First-principles data

r2SCAN+D4 predicts that the barium yttrium indium selenide Ba₂YInSe₅ (Cmc2₁, orthorhombic) has a formation energy of -1.93 eV per atom. DFT-LDA gives scheelite-type sodium periodate a high-frequency dielectric constant ε_∞ of 3.61. r2SCAN meta-GGA predicts that YB₆ (yttrium hexaboride) (Pm-3m, cubic) has a formation energy of -0.46 eV per atom. rev-vdW-DF2 gives NaMgF3 (Pnma) a formation energy of -3.37 eV per atom. Experiment gives it a formation enthalpy of -1716 kJ/mol, or -3.557 eV/atom (298 K).